formula	symmetry	system	observed	functional	remark	result
scandium phosphide (ScP)	P$\bar{6}$m2	-	-	SOGGA	-	density of states within about 0.2 eV of the Fermi level 0.171 states/eV per atom; mean Fermi velocity 4.240 10⁵ m/s; energy relative to the NiAs type structure 201.2 meV/atom
TaNiGa$_{2}$ intermetallic	P4/mmm	-	-	MS2	-	density of states within about 0.2 eV of the Fermi level 0.495 states/eV per atom
AgCuIn2Se4	I-42m	-	-	MACE-MPA-0 (machine-learned potential)	-	energy of formation -0.44 eV/atom
Ru$_{2}$Ni$_{3}$PtAl$_{6}$ intermetallic	P4/mmm	-	-	PET-OMat-S (machine-learned potential)	-	bulk modulus 171 GPa
Mg3AuAg2	P4/mmm	-	-	EAM (force field)	-	volume 19.5 Å³/atom
Pt$_{2}$Tl$_{3}$ intermetallic	P$\bar{3}$m1	-	-	DFT-r2SCAN	-	bulk modulus 88 GPa
MgIr$_{2}$Ga$_{2}$ intermetallic	P4/mbm	-	-	rMS-RPBEl	-	density of states within about 0.2 eV of the Fermi level 0.247 states/eV per atom
calcium tungsten selenide (CaWSe$_{4}$)	P2/c	-	-	WC	doubtful: it includes the strain energy of another functional's geometry	energy of formation -0.72 eV/atom
lanthanum ruthenium gallium silicide (La$_{2}$Ru$_{2}$GaSi)	P4mm	-	-	DFT-r2SCAN	-	calculated band gap 0.00 eV
YLuTa$_{2}$N$_{4}$O$_{2}$	Fmm2	on the lattice of LaLuTa2N4O2	-	mBEEF	-	mean electron mass 0.50 m_e
β-MoGe$_{2}$	I4/mmm	+1.6% uniaxial strain along [110]	-	DFT-r2SCAN	-	mean transverse strain -0.212 %
CdPt2Al	P4/mmm	-	-	DFT-r2SCAN	-	density 14.00 g/cm³; mean distance to the nearest neighbour 2.673 Å; lattice constant a 2.913 Å; lattice constant c 7.406 Å; mean distance from the Cd site to its 12 nearest neighbours 2.945 Å
WIrCo$_{2}$ intermetallic	Cmcm	-	-	r2SCAN-L	-	density of states within about 0.2 eV of the Fermi level 0.582 states/eV per atom; spin polarisation near the Fermi level 6.47 %; largest spin moment on one atom 0.608 μB
Mg$_{3}$Cu$_{4}$Sn intermetallic	I4/mmm	-	-	SOGGA	-	density of states within about 0.2 eV of the Fermi level 0.250 states/eV per atom
Al$_{6}$N$_{5}$As	R3	+1% biaxial strain in the (0001) plane, other dimensions held	-	rSCAN	-	hole mass (harmonic mean over directions) 0.829 m_e
magnesium silver tin selenide (MgAg$_{2}$SnSe$_{4}$)	I$\bar{4}$	-	-	MN15	-	calculated band gap 2.54 eV
Ta$_{5}$Ga$_{6}$ intermetallic	Cmmm	at 20 GPa	-	WC	-	density of states within about 0.4 eV of the Fermi level 0.395 states/eV per atom
niobium cobalt nickel silicide (Nb$_{3}$Co$_{2}$NiSi$_{3}$)	P3m1	-	-	BEEF-vdW	-	density of states within about 0.2 eV of the Fermi level 0.463 states/eV per atom
gold gallium phosphide (Au$_{5}$GaP)	P4/mmm	-	-	DFT-HSE06	-	energy of formation 0.09 eV/atom
iron gallium carbide (Fe$_{2}$GaC)	P$\bar{6}$m2	-3% biaxial strain in the (10-10) plane	-	DFT-r2SCAN	-	net moment 0.00 μB/atom
In$_{4}$NSb$_{3}$	I$\bar{4}$2m	-	-	AM05	-	energy of formation 0.02 eV/atom
Au$_{4}$Ag$_{2}$Cd$_{3}$ intermetallic	C2/m	-	-	DFT-HSE06	-	energy of formation -0.12 eV/atom
FeIr$_{3}$ intermetallic	Pm$\bar{3}$m	on the lattice of UIr3	-	DFT-HSE06	-	elastic constant C44 116.3 GPa; largest spin moment on one atom 3.805 μB; Poisson's ratio (Hill average) 0.256; longitudinal speed of sound in a polycrystal 3.944 km/s; transverse speed of sound in a polycrystal 2.259 km/s; elastic Debye temperature 296.6 K
scandium aluminum germanide (ScAlGe)	Cmcm	-	a = 3.934, b = 9.928, c = 5.519 Å (cell quoted from ICSD entry 608009, on the paper's own axes)	DFT-r2SCAN	-	lattice constant a 3.919 Å; lattice constant b 9.927 Å; lattice constant c 5.512 Å; density 4.478 g/cm³; mean distance to the nearest neighbour 2.694 Å
barium yttrium carbide (Ba$_{5}$YC$_{6}$)	C2/m	at 3 GPa	-	TM	-	density of states within about 0.4 eV of the Fermi level 1.113 states/eV per atom
In2Ga3Al3As8	P3m1	P3m1 order with 30% unlike pairs	-	GFN1-xTB (tight binding)	-	volume 23.6 Å³/atom
strontium zirconium selenide (Sr$_{3}$Zr$_{2}$Se$_{7}$)	I4/mmm	-	-	PET-OMat-S (machine-learned potential)	without LO-TO splitting	top optical phonon 243 cm-1
EuOBr	P4/nmm	+0.8% uniaxial strain along [001]	-	HSE06+D3(BJ)	doubtful	calculated band gap 2.24 eV
platinum cobalt germanide (PtCo$_{2}$Ge$_{4}$)	R$\bar{3}$m	-	-	DFT (LDA)	-	density of states within about 0.2 eV of the Fermi level 0.488 states/eV per atom
lead tin zinc telluride (Pb$_{2}$SnZnTe$_{4}$)	Pm	-	-	DFT-PBEsol	-	onset of strong absorption (10 per μm) 1.424 eV; reflectance at 589 nm 49.11 %; refractive index at 589 nm 4.254; extinction coefficient at 589 nm 2.416; refractive index at 193 nm 1.044; extinction coefficient at 193 nm 1.935
Ti$_{7}$CoCu$_{8}$ intermetallic	Pmm2	-1.5% uniaxial strain along [001]	-	EAM (force field)	-	energy relative to the unstrained cell 0.312 meV/atom; uniaxial stress, positive in tension -0.446 GPa
CoAl$_{2}$Sn$_{2}$ intermetallic	C2/m	-	-	DFT (LDA)	doubtful: it includes the strain energy of another functional's geometry	energy of formation -0.10 eV/atom